Simulation summary

Hg2ZnTe3 in Imm2 (+1.5% biaxial strain in the (010) plane) was studied in PET-OMAD-S+D3(BJ) (machine-learned potential) (remark: without LO-TO splitting), where its highest phonon wavenumber at q = 0 (without LO–TO splitting) equals 186 cm⁻¹.
When unstrained Si3N4 (P63/m) is measured, the volume is 10.40 Å³/atom (295 K, diffraction). β-silicon nitride in P63/m, No. 176 (-3% uniaxial strain along [1-100]) was studied in vdW-DF-cx, where its atomic volume equals 10 A^3/atom.
Within PET-OMat-S (machine-learned potential), PbCo2V in Fm-3m, No. 225 (remark: without LO-TO splitting) is found to have a highest phonon wavenumber at q = 0 (without LO–TO splitting) of 184 cm⁻¹.
Within r²SCAN, Zn2HgMgTe4 in P-4m2, No. 115 (-2.25% uniaxial strain along [100], other dimensions held) is found to have a directional harmonic mean hole mass ⟨1/mh*⟩⁻¹ of 0.247 m0, an elastic strain energy of 3.756 meV atom⁻¹ and a uniaxial stress (tension positive) of -1.726 GPa.
Within HSE06, ReVS3Se in P3m1, No. 156 (on the lattice of SnReS3Se) is found to have a maximum local spin moment of 1.373 μ_B.
Ca4P2O in I4/mmm, No. 139 (+2.25% biaxial strain in the (110) plane, other dimensions held) was studied in PET-OMAD-S (machine-learned potential), where its elastic strain energy equals 9.723 meV atom⁻¹ and its mean biaxial stress (tension positive) equals 3.109 GPa.
Within rVV10, α-tin monoxide in P4/nmm, No. 129 (+2% biaxial strain in the (001) plane, other dimensions held) is found to have an elastic strain energy of 7.521 meV atom⁻¹ and a mean biaxial stress (tension positive) of 3.073 GPa.
Within TPSS, Sc6YN7 in C2/m, No. 12 (+2% biaxial strain in the (010) plane, other dimensions held) is found to have an elastic strain energy of 12.53 meV atom⁻¹ and a mean biaxial stress (tension positive) of 9.115 GPa.
As measured, SnO2 (P42/mnm) has a band gap of 3.6 eV (n-type). Within PBE, SnO2 in I-42d is found to have a computed bandgap energy of 2.1 eV.
Within WC, CrNbSi in P-62m, No. 189 is found to have an atomic volume of 14 A^3/atom.
Al2GaScO6 in Pm, No. 6 was studied in SevenNet-0 (machine-learned potential), where its enthalpy of formation equals -2.8 eV atom⁻¹.
Within revPBE, PZT 50/50 (Pb2ZrTiO6) in P4mm, No. 99 (remark: doubtful: it includes the strain energy of another functional's geometry) is found to have an enthalpy of formation of -2.2 eV atom⁻¹.
Pb2TiRuO6 in Pmm2 (+1.6% biaxial strain in the (001) plane) was studied in AM05, where its maximum local spin moment equals 0.289 μ_B.
Within r²SCAN, AlGa4InSb6 in Cm, No. 8 (-3% biaxial strain in the (001) plane) is found to have a longest Sb bond length in the first coordination shell of 2.787 angstrom and a lattice strain perpendicular to the (001) planes of 2.314 %.
Within MACE-MPA-0 (machine-learned potential), ZrSi2O6 in C222, No. 21 is found to have an enthalpy of formation of -3.0 eV atom⁻¹.
NbTaK2O6 in P4/mmm, No. 123 (+1% biaxial strain in the (110) plane) was studied in PBE, where its elastic strain energy equals 2.940 meV atom⁻¹ and its mean biaxial stress (tension positive) equals 3.543 GPa.
Within PBEsol, SnGeSi2O8 in Pmmm, No. 47 is found to have a longest Si bond length in the first coordination shell of 1.939 angstrom.
Mn3FeSi4 in R3 was studied in revPBE, where its density of states within about 0.2 eV of the Fermi energy equals 0.701 states/eV per atom, its spin polarisation in the vicinity of the Fermi level equals -53.10 % and its maximum local spin moment equals 0.859 μ_B.
A sheet of GeTe was studied in LDA, where its CBM depth below vacuum equals 3.6 eV.
InH2F in P4/mmm (-1.5% uniaxial strain along [001]) was studied in r²SCAN, where its density of states within about 0.2 eV of the Fermi energy equals 0.055 states/eV per atom, its elastic strain energy equals 2.853 meV atom⁻¹ and its uniaxial stress (tension positive) equals -3.832 GPa.
Within PBE, ScGaAlN3 in P3m1 is found to have an enthalpy of formation of -1.0 eV atom⁻¹.
Within PBE, tantala (Ta2O5) in Pbam, No. 55 (+2.4% shear strain between [100] and [010]) is found to have an effective mass of electrons of 0.72 m0.
AlScCO in R-3m, No. 166 was studied in PBEsol, where its enthalpy of formation equals -1.8 eV atom⁻¹.
Within EAM (force field), Al4NiCo in R-3m, No. 166 is found to have a minimum optical phonon frequency ω_min at the Γ point (imaginary modes negative) of 55.34 cm⁻¹.